DFT results

wurtzite cadmium selenide in #186 | GGA-PBEsol | theoretical band gap: 0.54 eV; vs measured: band gap 1.73 eV (wurtzite, at Γ)
Ga2AlNAs2 in #119, under 5 GPa | HSE | volume: 17.6 Å³ per atom
SrMgZn2Ge2 in P-3m1, -2.4% biaxial strain in the (0001) plane | HSE | theoretical band gap: 0.00 eV
AgAlSeTe in #24 | GGA-PBEsol | formation energy: -0.42 eV per atom
Sn3Ge4C in #156, under 1.5 GPa | HISS | density of states within about 0.2 eV of the Fermi level: 0.071 states/eV per atom
InAl3As2Sb2 in R3m, +1.5% biaxial strain in the (0001) plane | HSE | lattice constant a: 4.330 Å | lattice constant c: 41.51 Å | density: 4.354 g/cm³ | mean distance to the nearest neighbour: 2.591 Å | shortest distance from As to its first shell of neighbours: 2.456 Å | longest distance from As to its first shell of neighbours: 2.657 Å
CaHfIrAl in #216 | BEEF-vdW | lowest optical phonon at the zone centre (negative if imaginary): 121.5 cm⁻¹ | onset of strong absorption (10 per μm): 1.630 eV | reflectance at 589 nm: 64.81 % | refractive index at 589 nm: 5.293 | extinction coefficient at 589 nm: 4.534 | refractive index at 193 nm: 1.340
RuPt in #221, in the unit cell of RuAl | GGA-PBEsol (remark: without LO-TO splitting) | highest zone-center phonon: 225 cm⁻¹
In3Al2P3As2 in #160, under 1.5 GPa | PET-OMat-S (machine-learned potential) (remark: without LO-TO splitting) | highest zone-center phonon: 433 cm⁻¹
SrMgTe2 in #166 | GGA-PBEsol | electron effective mass: 0.36 electron masses
Ba2ZnCd3Ge4 in #21 | HSE | volume: 24.4 Å³ per atom
In4AlAs4Sb in R3m | HSE | formation energy: -0.36 eV per atom
PbZn3Se2Te2 in #160 | GGA-PBEsol (remark: doubtful) | mean electronic relative permittivity: 9.833 | long-wavelength refractive index (mean over directions): 3.136
calcium hafnate in #63 | HSE | density: 7.087 g/cm³ | mean distance to the nearest neighbour: 2.131 Å | lattice constant a: 3.152 Å | lattice constant b: 10.40 Å | lattice constant c: 7.625 Å | mean distance from Hf to its 6 nearest neighbours: 2.095 Å
α-quartz GeO2 in P3121, -1.5% biaxial strain in the (0001) plane | LDA (remark: without LO-TO splitting) | highest zone-center phonon: 864 cm⁻¹; vs measured: unstrained GeO2 (P3121): highest zone-centre phonon 960 cm⁻¹ (Raman)
CsCl-type ruthenium monosilicide in #221 | PET-MAD-S 1.6 (machine-learned potential) (remark: without LO-TO splitting) | highest zone-center phonon: 246 cm⁻¹